Fe₃PtNi₄ [Pmmm] by r2SCAN => density of states within about 0.4 eV of the Fermi level 0.705 states/eV per atom, spin polarisation near the Fermi level -57.70 %, largest spin moment on one atom 3.209 μB
ScPtPdIn [F4̄3m], Cd atom occupying an In lattice site, 1 in 8 by v2-sregTM => density of states within about 0.4 eV of the Fermi level 0.495 states/eV per atom
HfTiMoCu [P4mm], neutral Mo-site vacancy, 32-atom cell by r2SCAN => density of states within about 0.4 eV of the Fermi level 0.918 states/eV per atom
Pt₃Ni₄Al₇ [P4/mmm], Ga atom occupying an Al lattice site (site 4 of 4), 14.3% Ga by BLYP => density of states within about 0.4 eV of the Fermi level 0.399 states/eV per atom
Ag2IrBr6 [R-3] by HSE06+D3(BJ) => density of states within about 0.4 eV of the Fermi level 0.645 states/eV per atom
Ti₂Pd₂Au₂InAl [P4̄m2], neutral Al-site vacancy, 32-atom cell by PBEsol (remark: doubtful: the average over energy may be far from the value at the Fermi level itself, and can even change the other way) => density of states within about 0.4 eV of the Fermi level 0.642 states/eV per atom
Ta₂Se [P4/nmm] by mBEEF => density of states within about 0.4 eV of the Fermi level 0.545 states/eV per atom
Sr₂Ir₂GaSi [P4mm], neutral Ar in an interstitial position, 24-atom cell by v2-sregTM => density of states within about 0.4 eV of the Fermi level 0.470 states/eV per atom
Ni₃PdCu₂Sn₂ [Pn3̄m] by SCAN+rVV10 => density of states within about 0.4 eV of the Fermi level 0.539 states/eV per atom
CoSi [R3̄m] by HSE12 => density of states within about 0.4 eV of the Fermi level 0.092 states/eV per atom, spin polarisation near the Fermi level 44.30 %, largest spin moment on one atom 1.069 μB
NbPt12Zn3 [P4/mmm], Au substituting for Pt (site 1 of 5), 1 in 24 by N12 => density of states within about 0.4 eV of the Fermi level 0.671 states/eV per atom
TiIrGa₅ [P4/mmm] by r2SCAN+D3(BJ)-ATM+SOC => density of states within about 0.4 eV of the Fermi level 0.428 states/eV per atom
TiTa₂Nb₂C₄ [Cm] by r2SCAN => density of states within about 0.4 eV of the Fermi level 0.393 states/eV per atom, energy of mixing from TiNb4C4 and TiTa4C4 in the I4/m structure -1.915 meV/atom
B2 VRu, Ca atom occupying a vanadium lattice site, 12.5% Ca by PBEsol => density of states within about 0.4 eV of the Fermi level 1.250 states/eV per atom, spin polarisation near the Fermi level 18.48 %, net spin moment of the cell 2.47 μB, largest spin moment on one atom 0.493 μB
Sc3TlB [R-3m], C substituting for B, 1 in 7 by r2SCAN => density of states within about 0.4 eV of the Fermi level 0.772 states/eV per atom
HfZr₂ [P6̄2m], Ta atom occupying a Zr lattice site (next to 6 Hf and 6 Zr), 6.25% Ta by r2SCAN => density of states within about 0.4 eV of the Fermi level 1.043 states/eV per atom
Si₂CGe [Pmc2₁] by mBEEF => density of states within about 0.4 eV of the Fermi level 0.068 states/eV per atom
CoAu2In2 [P3m1], Li substituting for Au (11-fold site), 1 in 12 by PBEsol => density of states within about 0.4 eV of the Fermi level 0.764 states/eV per atom, largest spin moment on one atom 1.085 μB
VSiSb [P4/nmm] by rVV10 => density of states within about 0.4 eV of the Fermi level 0.308 states/eV per atom
HfPt2NiSi4 [Pm], Ag substituting for Pt (9-fold site), 1 in 8 by HSE03 => density of states within about 0.4 eV of the Fermi level 0.291 states/eV per atom
CoNiB₂ [Pmc2₁] by optPBE-vdW => density of states within about 0.4 eV of the Fermi level 0.511 states/eV per atom, energy of mixing from CoB and NiB in the Pnma structure 10.13 meV/atom
Fe2P-type MnFeP by PBEsol => density of states within about 0.4 eV of the Fermi level 0.769 states/eV per atom, spin polarisation near the Fermi level -26.11 %, largest spin moment on one atom 2.759 μB; vs experiment: MnFeP (Pnma): ordered moment = 2.6 μB (for Mn)
Ca₂HfPt₄Ga₃ [P4̄m2] by PBEsol => density of states within about 0.4 eV of the Fermi level 0.498 states/eV per atom
Zr₆PtGe₂ [P31m], neutral Pt-on-Ge antisite defect, 27-atom cell by PBEsol => density of states within about 0.4 eV of the Fermi level 0.989 states/eV per atom
RhNi2Zn3 [P4/mmm], Au substituting for Ni, 1 in 8 by HSE06 => density of states within about 0.4 eV of the Fermi level 0.245 states/eV per atom
Zr₂FeAl₃ [R3̄m], Ta atom occupying a Zr lattice site, 1 in 8 by HSE06 (remark: doubtful: the run may have ended in a false, metastable or unconverged electronic or spin state) => density of states within about 0.4 eV of the Fermi level 0.453 states/eV per atom, spin polarisation near the Fermi level 10.77 %, net spin moment of the cell 11.59 μB, largest spin moment on one atom 3.198 μB
In₂BNP₂ [P3m1], neutral O in an interstitial position, 24-atom cell by PBEsol => density of states within about 0.4 eV of the Fermi level 0.096 states/eV per atom
HfZrN2 [P321] by LDA => density of states within about 0.4 eV of the Fermi level 0.549 states/eV per atom
PtTe [P6₃/mmc] by mBEEF => density of states within about 0.4 eV of the Fermi level 0.517 states/eV per atom
BaCu₂O₃ [Cmmm], neutral O-site vacancy (3-fold site), 36-atom cell by r2SCAN+D4 => density of states within about 0.4 eV of the Fermi level 0.263 states/eV per atom
CuAl₂O₄ spinel, Ir atom occupying an Al lattice site, 25% Ir by AM05 => density of states within about 0.4 eV of the Fermi level 0.556 states/eV per atom, spin polarisation near the Fermi level -34.98 %, net spin moment of the cell 1.797 μB, largest spin moment on one atom 0.490 μB
Nb2Pd4InGa [Pmmm], Zn substituting for Pd, 1 in 16 by HSE12s => density of states within about 0.4 eV of the Fermi level 0.527 states/eV per atom